r2SCAN+rVV10 run on ZnInAsTe (R3m), neutral V_{In} finished: change of the net moment by a vacancy = 1.39 μB
HSE06 run on Cu2Cd3P10 (R3m) finished: computed band gap = 1.53 eV
r2SCAN run on Lu8Y7FeO16(O2)8 (Cm) finished: density = 7.29 g/cm³, energy above competing phases = 46 meV/atom, cohesive energy = 6.39 eV/atom
HSE06 run on alpha-LiFeO2-type LiInO2 finished: computed band gap = 3.39 eV [experimental value: optical gap = 4.0 eV (from a Tauc plot, at an unstated temperature, by diffuse reflectance, on a powder)]
r2SCAN run on NaAuGe (Imm2), neutral V_{Na} finished: change of the net moment by a vacancy = 0.00 μB
r2SCAN run on Nd4Ni7In8 (Cmmm) finished: shear modulus = 40 GPa, Young's modulus = 105 GPa
HSE06 run on V3MoO6 (C2) finished: formation energy = -2.49 eV/atom
r2SCAN+rVV10 run on InSb15Br48 (Cm), (100)-oriented surface finished: surface energy = 0.15 J/m2
r2SCAN, for the best-conducting or the mean polarisation run on NiZnAl4 (I41/amd), wavelength: 633, thickness: 10 (remark: above a zero of ε1 at 1.83 eV that is too damped to count) finished: energy of the lowest plasmon for the best-conducting or the mean polarisation = 16.06 eV
r2SCAN run on Ga8Sb7N (F-43m) finished: energy of the cheapest swap of two unlike atoms = 0.70 eV
r2SCAN run on InAl2P3 (Cc), (021)-oriented surface finished: surface energy = 1.11 J/m2
r2SCAN run on Co3Be5 (Cmmm) finished: magnetic moment = 0.00 μB/atom
r2SCAN run on Zr2Ni3 (Fdd2), (131) surface, no spin finished: surface energy = 2.03 J/m2
HSE06 with spin-orbit coupling run on BiInO4 (Cmmm) finished: excess of the least direct gap over the band gap by HSE06 with spin-orbit coupling = 0.00 eV, narrowing of HSE06's band gap by spin-orbit coupling = -0.05 eV
r2SCAN run on Mg8V5O16 (P1) finished: volume = 10.1 Å³/atom
r2SCAN+rVV10 run on 3R-NbS2 (R3m) finished: barrier to sliding = 1.55 meV/Å², barrier to sliding, at the harder gap if there are two = 1.55 meV/Å²
HSE06 run on hexagonal La2O2S finished: computed band gap = 4.09 eV
r2SCAN run on Rb2InGe4As7 (Cm) finished: density = 4.54 g/cm³, energy above competing phases = 38 meV/atom, cohesive energy = 3.09 eV/atom
r2SCAN run on ZrGeO4 (P-421m), (101)-oriented surface finished: ionization potential = 7.42 eV
r2SCAN run on Ti4Pb (I4/m) finished: largest atomic moment = 0.76 μB, magnetisation = 0.00 T, size of the spin polarisation at Fermi level = 0.00 %, lead of parallel spins over the best other order = -40 meV per magnetic atom
r2SCAN run on Fe3Ir8 (C2/m), (31-2)-oriented surface finished: surface energy = 2.34 J/m2
spin-polarised G0W0 from r2SCAN run on Mg2VO3 (P-3m1), start: r²SCAN finished: margin from the conduction edge up to the lowest empty d level by G0W0 from r2SCAN = 0.88 eV
r2SCAN run on Nd3TiSb5 (P63/mcm), (21-30)-oriented surface finished: surface energy = 0.65 J/m2
r2SCAN+rVV10 run on Mg2SnSe4 (I-4), neutral V_{Se}, Se-rich chemical potentials finished: formation energy = 2.28 eV